First-principles data

| crystal | space group | system | measured | theory | remark | result |
|---|---|---|---|---|---|---|
| SrGa2 (strontium digallide) | P6/mmm | -4.5% uniaxial deformation along [1-100] | - | SCAN | - | density of states within about 0.2 eV of the Fermi energy 0.387 states/eV per atom; average electron speed at the Fermi level 6.245 10⁵ m/s; uniaxial stress (tension positive) -5.739 GPa |
| TiS | P63/mmc | - | - | r2SCAN | - | density of states within about 0.2 eV of the Fermi energy 0.628 states/eV per atom; average electron speed at the Fermi level 2.705 10⁵ m/s |
| MnS (manganese(II) sulfide) | P63/mmc | under an applied pressure of 5 GPa | - | PBEsol | doubtful | density of states within about 0.2 eV of the Fermi energy 0.269 states/eV per atom |
| hafnium indium carbide MAX phase | - | - | - | optB88-vdW | - | density of states within about 0.2 eV of the Fermi energy 0.242 states/eV per atom |
| Ba2TiTaO6 | P4/mmm | under an applied pressure of 12 GPa | - | LAK | - | density of states within about 0.2 eV of the Fermi energy 0.201 states/eV per atom |
| Ga4SeTe5 | R-3m | - | - | r2SCAN+rVV10 | - | density of states within about 0.2 eV of the Fermi energy 0.331 states/eV per atom |
| PtPdNi2 | C2/m | +2% uniaxial deformation along [100] | - | r2SCAN | - | density of states within about 0.2 eV of the Fermi energy 0.649 states/eV per atom; average electron speed at the Fermi level 4.643 10⁵ m/s; spin polarization near the Fermi level -48.89 %; maximum spin magnetic moment on a single atom 0.962 μB |
| MoTaW2 | Cmm2 | - | - | PBEsol | - | density of states within about 0.2 eV of the Fermi energy 0.388 states/eV per atom; average electron speed at the Fermi level 7.375 10⁵ m/s; direction-averaged Drude plasma frequency 6.907 eV; product of resistivity and electron mean free path, averaged over directions 9.427 10⁻¹⁶ Ω m² |
| GeSiCSn | P3m1 | +3.6% uniaxial strain along [0001], other dimensions held | - | PBEsol | - | density of states within about 0.2 eV of the Fermi energy 0.111 states/eV per atom; strain energy 16.41 meV/atom; uniaxial stress (tension positive) 7.591 GPa |
| BiSb (bismuth antimonide) | P63/mmc | - | - | PBE+D3(BJ) | doubtful | density of states within about 0.2 eV of the Fermi energy 0.452 states/eV per atom |
| TaMoN2 | Imm2 | - | - | PBEsol | - | density of states within about 0.2 eV of the Fermi energy 0.341 states/eV per atom; average electron speed at the Fermi level 5.095 10⁵ m/s |
| VPt3 | Pm-3m | on the lattice of VZn3 | unstrained VPt3 (phase not stated): ordered moment = 1 μB (for V, 1.7 K, atomically ordered) | LDA | - | density of states within about 0.2 eV of the Fermi energy 1.030 states/eV per atom; average electron speed at the Fermi level 2.787 10⁵ m/s; spin polarization near the Fermi level 73.28 %; maximum spin magnetic moment on a single atom 1.390 μB |
| NiFe | P4/nmm | under biaxial strain of -1% in the (110) plane | unstrained NiFe (alloy, Fm-3m): ordered moment = 2.6 μB (for Fe, neutron diffuse scattering) | r2SCAN | - | density of states within about 0.2 eV of the Fermi energy 0.861 states/eV per atom; average electron speed at the Fermi level 3.304 10⁵ m/s; spin polarization near the Fermi level -66.70 %; maximum spin magnetic moment on a single atom 2.838 μB |
| AuBiS2 | P3m1 | - | - | SCAN | - | density of states within about 0.2 eV of the Fermi energy 0.247 states/eV per atom; average electron speed at the Fermi level 5.287 10⁵ m/s |
| α-SnO | P4/nmm | -0.8% biaxial strain in the (001) plane | - | LDA | - | density of states within about 0.2 eV of the Fermi energy 0.048 states/eV per atom |
| NiCuAl4 | P4/mmm | - | - | PBE | doubtful: the k-mesh, or the interpolation on it, may be too coarse | density of states within about 0.2 eV of the Fermi energy 0.339 states/eV per atom |
| CaZnZr2O6 | P4/mmm | - | - | PBEsol | doubtful | density of states within about 0.2 eV of the Fermi energy 0.075 states/eV per atom |
| Fe4P | Pm-3m | - | - | LDA | - | density of states within about 0.2 eV of the Fermi energy 1.307 states/eV per atom; spin polarization near the Fermi level -41.88 %; maximum spin magnetic moment on a single atom 3.005 μB |
| Ca3La3CdPb | R-3m | - | - | r2SCAN | - | density of states within about 0.2 eV of the Fermi energy 0.988 states/eV per atom |
| Zr2SSe2Te | - | freestanding sheet, biaxially strained in plane by -1% | - | PBEsol | doubtful | density of states within about 0.2 eV of the Fermi energy 0.164 states/eV per atom |
| AuPb2Sn2 | Ccc2 | - | - | r2SCAN | - | density of states within about 0.2 eV of the Fermi energy 0.491 states/eV per atom |
| TiTaO4 | I-4m2 | -2% uniaxial deformation along [100] | - | PBE | - | density of states within about 0.2 eV of the Fermi energy 0.593 states/eV per atom; spin polarization near the Fermi level 86.75 %; maximum spin magnetic moment on a single atom 0.668 μB; strain energy 0.836 meV/atom; uniaxial stress (tension positive) -2.974 GPa |
| LiAg | P3m1 | +3% uniaxial strain along [11-20] | - | PBEsol | - | density of states within about 0.2 eV of the Fermi energy 0.340 states/eV per atom; average electron speed at the Fermi level 9.434 10⁵ m/s |
| PbSi4C4Sn | P3m1 | under biaxial strain of +2.4% in the (0001) plane | - | rSCAN | - | density of states within about 0.2 eV of the Fermi energy 0.165 states/eV per atom |